DFT results

Calculations on LuScSb2 (space group P4/mmm) (slab: large) with r2SCAN meta-GGA yield a DFT-r2SCAN adsorption energy of atomic hydrogen of 0.88 eV, a CO adsorption energy (r2SCAN) of -0.78 eV and an atomic hydrogen adsorption energy minus CO adsorption energy from the r²SCAN meta-GGA of 1.65 eV. Calculations on GdLuGaAlO6 (space group P-1) with HSE06 hybrid DFT yield a formation energy from the elements of -3.09 eV per atom. Calculations on Ac3GeS2 (space group I4/mmm, no. 139) with r2SCAN meta-GGA yield a mass per unit volume of 7.34 g/cm3, an energy relative to competing phases of 43 meV per atom, a cohesive energy of 5.26 eV per atom and a density of states at the Fermi level of 0.37 per eV per atom. With DFT (PBEsol), we obtain for ZrSiSe (space group P4/nmm, no. 129) a formation energy from the elements of -1.18 eV per atom. Calculations on Lu2Be2SiO7 (space group P-421m) with G0W0 with spin-orbit coupling yield a calculated bandgap of 7.65 eV. Calculations on a F_i center in TiGe2O6 (space group P321, no. 150) with r2SCAN, against HSE06's band edges yield a donor energy level below the bottom of the conduction band of 1.61 eV, an acceptor level position above E_v of 2.56 eV and an ionization energy of the deepest defect level, measured from the nearer band edge of 1.61 eV. With r2SCAN meta-GGA, we obtain for Ta2W2As (space group P4mm, no. 99) a mass per unit volume of 15.82 g/cm3, an energy relative to competing phases of 90 meV per atom, a cohesive energy of 7.18 eV per atom and a density of states at the Fermi level of 0.32 per eV per atom. With HSE06 hybrid DFT, we obtain for CrRhO3 (space group R32, no. 155) an average volume per atom of 10.0 A^3/atom. With HSE06 hybrid DFT, we obtain for Al2TeO6 (space group P42/mnm) a calculated min. direct gap of 4.41 eV, a calculated E_g (with SOC) of 4.41 eV, a mass per unit volume of 5.35 g/cm3 and an energy relative to competing phases of -124 meV per atom. Calculations on BaCu2O4 (space group P4/mnc, no. 128) with r2SCAN+rVV10 yield a mass per unit volume of 5.04 g/cm3, an energy relative to competing phases of 58 meV per atom and a cohesive energy of 4.54 eV per atom. In the lab, NbSe2 (P63/mmc) shows a volume of 21.44 Å³/atom (diffraction). With r2SCAN+rVV10, we obtain for 2H-NbSe2 an average volume per atom of 22.6 A^3/atom. With r2SCAN meta-GGA, we obtain for Ba4Y2Au2ThO8 (space group C2/m, no. 12) a mass per unit volume of 7.13 g/cm3 and a cohesive energy of 6.01 eV per atom.